DFT results

CrScTeO$_6$ (P321, trigonal) by r2SCAN+U (remark: the magnetic order is undecided) -> maximum magnetic moment on an individual atom 2.45 Bohr magnetons, magnetization 0.12 T, energy of the lowest non-ferromagnetic order relative to the ferromagnetic state -4 meV per magnetic atom
W$_2$CuAl$_5$ intermetallic (P-4m2, tetragonal) by DFT-r2SCAN -> E$_f$ -0.20 eV/atom
hafnium copper silicide (Hf$_3$Cu$_4$Si$_2$) (P-62m, hexagonal) by DFT-r2SCAN -> G 90 GPa, modulus of elasticity 228 GPa
thulium nickelate (Pnma, orthorhombic) by DFT-r2SCAN -> G 94 GPa, modulus of elasticity 246 GPa
MgCa$_{15}$Ge$_{16}$N$_{32}$ (I-4, tetragonal) by r2SCANh -> average volume per atom 13.0 Å^3/atom
dysprosium monosulfide (Fm-3m, cubic) by DFT-r2SCAN -> ρ$_{calc}$ 7.75 g/cm^3, D(E$_F$) 0.42 per eV per atom
α-PbO2-type tin dioxide (Pbcn, orthorhombic), point defect Ag$_\text{Sn}$ by the study of a defect (r2SCAN, against HSE06's band edges) -> defect formation energy at mid-gap under the most favorable growth conditions 3.85 eV
hexagonal barium aluminate (P6$_3$, hexagonal), point defect Be$_\text{i}$ by r2SCAN, against HSE06's band edges -> donor CTL below the CB minimum 0.66 eV, deepest defect transition level, from the nearer of the VBM and CBM 0.66 eV
KAgSe (P4/nmm), neutral Se vacancy by r2SCAN with the RPA's correction -> formation energy of a neutral Se vacancy including the random phase approximation correction 3.03 eV
NbS2 (P63/mmc) by r2SCAN+rVV10 -> sliding barrier ΔE$_{slide}$ 2.93 meV/Å², energy barrier for interlayer sliding at the more resistant gap if two exist 2.93 meV/Å²
Co$_{13}$Pt$_3$ intermetallic (P-6m2, hexagonal), point defect Ne$_\text{i}$ by DFT-r2SCAN -> binding energy of an extra neon atom to the host lattice -6.12 eV, excess volume of the cell with one added Ne atom over the pristine cell 19.3 Å3, M$_{tot}$(host cell + one Ne atom) − M$_{tot}$(host cell) 0.45 Bohr magnetons
Ni$_5$GeO$_{10}$B$_2$ (Pmc2$_1$, orthorhombic), (101) surface plane by r2SCAN+U -> surface formation energy 1.25 J/m2
Sc4GeS3 (I4/mmm) by DFT-r2SCAN -> elongation of the equilibrium crystal habit 1.07, particle flatness (Wulff model) 1, weighted surface energy of the Wulff shape 0.70 J/m2, 5 nm particle formation energy -1.737 eV/atom, sphericity of the Wulff shape 0.81
NbInSrBaO$_6$ (F-43m, cubic) by DFT-HSE06 -> calculated minimum direct energy gap 5.24 eV
Mo$_8$CdEu$_4$Cs$_3$O$_{32}$ (P1, triclinic) by DFT-r2SCAN -> E$_f$ -2.45 eV/atom
titanium rhodium silicide (TiRhSi) (Pnma, orthorhombic) by DFT-r2SCAN -> B$_0$ 202 GPa
Sn$_2$Ag$_3$Si$_3$P$_6$ (I-43m, cubic), (110) surface plane by DFT-r2SCAN -> E$_{vac}$ − E$_{VBM}$ 5.18 eV
V5GeSi2 (I4/mcm) by DFT-r2SCAN -> ρ$_{calc}$ 6.01 g/cm^3, energy relative to the most stable decomposition products 32 meV per atom, atomisation energy per atom 5.09 eV/atom, D(E$_F$) 0.54 per eV per atom
BiCaO$_2$Cl (P2$_1$/m, monoclinic) by an estimate of Ce³⁺'s light (PBEsol ΔSCF and a learned potential's force constants) -> Ce(III) luminescence Stokes shift (est.) 0.40 eV, estimated PL linewidth of each Ce(III) doublet component at T = 300 K 266 meV
Sb$_2$TeS$_2$ (Pnma, orthorhombic) by r2SCAN+rVV10 -> average volume per atom 27.6 Å^3/atom
Mg$_2$GeSe$_4$ (I-42m, tetragonal) by r2SCAN+rVV10 -> E$_f$ -0.93 eV/atom
calcium gallium oxide (CaGa$_4$O$_7$) (C2/c, monoclinic) by DFT-HSE06 -> total magnetic moment per atom 0.00 μB per atom
eta-Nb3Fe3N (Fd-3m) by r2SCAN+rVV10 -> B$_0$ 223 GPa
Ca2LaGe4 (Immm), (112) surface by DFT-r2SCAN -> work function 3.57 eV
dysprosium iron silicide (Dy$_3$Fe$_2$Si$_3$) (Cmcm, orthorhombic) by DFT-r2SCAN -> average volume per atom 18.7 Å^3/atom
cerium rhodium silicide (Ce$_4$Rh$_4$Si$_3$) (C2/c, monoclinic) by DFT-r2SCAN -> G 35 GPa, modulus of elasticity 93 GPa
antiperovskite PbEu$_3$O by DFT-r2SCAN -> elongation of the equilibrium crystal habit 1, particle flatness (Wulff model) 1, Wulff area fraction of the main facet family 35 %, weighted surface energy of the Wulff shape 0.818 J/m2, 5 nm particle formation energy -1.534 eV/atom, sphericity of the Wulff shape 0.97
ordered Mg$_{0.25}$Hg$_{0.25}$Cd$_{0.5}$Te (I-42m, tetragonal), (001) surface plane by r2SCAN+rVV10 -> surface formation energy 0.45 J/m2
scandium indium sulfide (Sc$_3$InS) (Pnma, orthorhombic) by r2SCAN+rVV10 -> E$_f$ -1.08 eV/atom
V4Pt2CN (P-3m1) by DFT-r2SCAN -> average volume per atom 11.6 Å^3/atom
BiGa(BO3)2 (C2), (10-1) surface by DFT-r2SCAN -> surface formation energy 0.88 J/m2
GeS2 (I-42d) by DFT-r2SCAN -> G 16 GPa, modulus of elasticity 40 GPa; vs experimental value: GeS2 (amorphous): shear modulus 6.06 GPa (glass, listed for glass transition range), Young's modulus 20 GPa